Computed values

BiPO$_4$ (Cmcm, no. 63) / PBEsol / V/N 13.3 Å³/atom [experiment: BiPO4 (P21/m): volume 13.44 Å³/atom (diffraction)]